First-principles data

When the (100) facet of monoclinic Cu2ZnGeTe2S2 [C2, No. 5] is calculated with r²SCAN+rVV10 (remark: may be polar), the surface energy is 0.9 J/m2.

When tetragonal Ti5Te4 [I4/m, No. 87] (spin polarization neglected) is calculated with r²SCAN+rVV10, the shear modulus is 37.3 GPa and the Young's modulus is 96 GPa.

When monoclinic Ba2SnS4 [P21/c, No. 14] is calculated with r²SCAN, the volume is 29 Å³/atom. As measured, Ba2SnS4 (Pna21) has a volume of 29.54 Å³/atom (diffraction).

We ran r²SCAN+rVV10, with independent particles on LaCu2In2 [P4/nmm] and found that its film's extinction coefficient k at 193 nm is 2.07 and its film's refractive index n at 193 nm is 1.10.

We ran r²SCAN on LaCuOS [P4/nmm] (remark: the doped crystal may be unstable) and found that its electron-phonon coupling λ with 0.05 electrons per atom in r2SCAN is 0.91, its logarithmic mean energy of the phonons that couple with 0.05 electrons per atom in r2SCAN is 9.5 meV, its superconducting temperature by anisotropic theory with 0.05 electrons per atom in r2SCAN is 6.9 K and its superconducting temperature with 0.05 electrons per atom in r2SCAN is 6.3 K.

When the (12-31) surface of Sr2Rh12Sn7 [P-6] is calculated with r²SCAN, the surface energy is 1.4 J/m2.

We ran r²SCAN on cubic ordered Ge0.125Si0.875 [P-43m, No. 215] and found that its electronic permittivity is 12.04, its lowest optical vibration at Γ is 129 cm⁻¹ and its highest vibration at Γ, with the longitudinal shift is 507 cm⁻¹.

When TaZnGa2 [P4/mmm] (spin-orbit: if heavy) is calculated with the Boltzmann equation for a metal (on r²SCAN's electron-phonon coupling, with PBEsol's spin-orbit correction), the phonon-limited resistivity at 300 K is 25.47 μΩ cm, the phonon-limited resistivity at 300 K along the best direction in r2SCAN, with any correction for spin-orbit coupling is 24.69 μΩ cm, the ratio of the highest to the lowest resistivity by direction in r2SCAN, with any correction for spin-orbit coupling is 1.05, the mean free path of electrons at 300 K in r2SCAN, with any correction for spin-orbit coupling is 4.0 nm, the Drude lifetime of the electrons at 300 K in r2SCAN, with any correction for spin-orbit coupling is 4.2 fs and the resistivity at 300 K of a square wire 8 nm wide in r2SCAN, with any correction for spin-orbit coupling is 35.2 μΩ cm.

When orthorhombic Pb2ZrS4 [Pbam, No. 55] is calculated with r²SCAN, the electronic permittivity by r2SCAN is 9.00.

We ran r²SCAN on trigonal Sc2CoCuSn2 [P3m1, No. 156] and found that its largest atomic moment is 1.53 μB, its magnetisation is 0.00 T, its size of the spin polarisation at Fermi level is 0.00 % and its lead of parallel spins over the best other order is -77 meV per magnetic atom.

We ran rev-vdW-DF2 on tetragonal Ba2ZnN2 [I4/mmm, No. 139] and found that its density is 5.49 g/cm³ and its energy above competing phases is -40 meV/atom.

We ran Boltzmann equation in r²SCAN on O3-NaScO2 [R-3m, No. 166] and found that its share of the lattice thermal conductivity that is tunnelling between modes at 300 K by the Boltzmann equation in r2SCAN is 1.67 %, its ratio of the best direction's lattice thermal conductivity to the worst's at 300 K by the Boltzmann equation in r2SCAN is 2.23, its lattice thermal conductivity in its worst direction at 300 K by the Boltzmann equation in r2SCAN is 6.93 W/(m K), its mean width of the phonons, as a share of their frequency, at 300 K by the Boltzmann equation in r2SCAN is 1.66 % and its mean lattice thermal conductivity in r2SCAN at 300 K is 12.6 W/(m K).

We ran r²SCAN on orthorhombic La2ZnO4 [Pnma, No. 62] and found that its shear modulus is 39 GPa and its Young's modulus is 103 GPa.

We ran r²SCAN's bands with HSE06's correction to the gap (with spin-orbit coupling) on monoclinic Ca2P2Se6 [P21/c, No. 14] (temperature: 600, carriers: electrons, doping: 19) and found that its calculated band gap with spin-orbit coupling is 3.16 eV.

We ran HSE on inverse spinel NiFe2O4 [P4122, No. 91] (temperature: 300) and found that its share of the heat-carrying phonons' scattering that is by four-phonon collisions at 300 K by the Boltzmann equation in HSE06 is 4.0 %, its free path beyond which half of the heat is carried at 300 K by the Boltzmann equation in HSE06 is 218.7 nm and its rise in the lattice thermal conductivity in HSE06 at 300 K with one isotope of each element is 0.77 %.

When Y3Cu2Ga7 [Cmmm] is calculated with r²SCAN, the formation energy is -0.6 eV/atom.

We ran r²SCAN on the (11-26) facet of rhombohedral CdAl4As4Se [R3m, No. 160] and found that its surface energy is 0.9 J/m2.

When cubic ThCu2In [Fm-3m, No. 225] is calculated with phonons alone in r²SCAN, at 300 K, the mean free path of electrons at 300 K in r2SCAN is 5.3 nm.

We ran r²SCAN on the (012) facet of orthorhombic BaAg2Te2 [Pnma, No. 62] and found that its surface energy is 0.4 J/m2.

When CoSeCl [C2/m] (gap: G0W0, wavelength: 193, thickness: 500) is calculated with r²SCAN+rVV10 with independent particles and G0W0's gap, the spread of the onset of absorption between polarisations is 0.14 eV, the absorption coefficient at 193 nm is 71.89 per μm, the limiting solar efficiency of a film 500 nm thick is 29.5 % and the electronic permittivity by independent particles is 9.88.

We ran r²SCAN on monoclinic La3CoZn [C2/m, No. 12] and found that its resistivity at 300 K of a square wire 8 nm wide in r2SCAN, with any correction for spin-orbit coupling is 185.2 μΩ cm, its Drude lifetime of the electrons at 300 K in r2SCAN, with any correction for spin-orbit coupling is 6.0 fs, its phonon-limited resistivity at 77 K by Ziman's formula in r2SCAN, with any correction for spin-orbit coupling is 39.58 μΩ cm, its plasma energy in r2SCAN, with any correction for spin-orbit coupling is 2.14 eV, its rise of the phonon-limited resistivity with temperature at 300 K is 0.340 % per K and its ratio of the highest to the lowest resistivity by direction in r2SCAN, with any correction for spin-orbit coupling is 1.62.

We ran AMSET without the carriers' screening of phonons (r²SCAN's bands fitted to HSE06's, with spin-orbit coupling) on calcite-type GaBO3 [R-3c, No. 167] and found that its mobility of electrons at 900 K by AMSET is 5 cm²/(V s), its peak power factor with electrons at 900 K by AMSET is 2.8 μW/(cm K²), its Seebeck coefficient with 10¹⁹ electrons per cm³ at 900 K by AMSET is -364 μV/K, its peak figure of merit with electrons at 900 K for an assumed lattice is 0.20, its mobility of electrons at 900 K by AMSET along the second-best axis is 7 cm²/(V s) and its rate at which polar phonons scatter electrons in the pure crystal at 900 K is 512.9 per ps.

When Hf5Al3C [P63/mcm] is calculated with r²SCAN, the density is 10.09 g/cm³, the energy above competing phases is 71 meV/atom, the cohesive energy is 6.10 eV/atom and the states at Fermi level is 0.67 per eV per atom.

We ran DD-r²SCANH with spin-orbit coupling on double perovskite Ba2InNbO6 and found that its calculated band gap is 6.0 eV.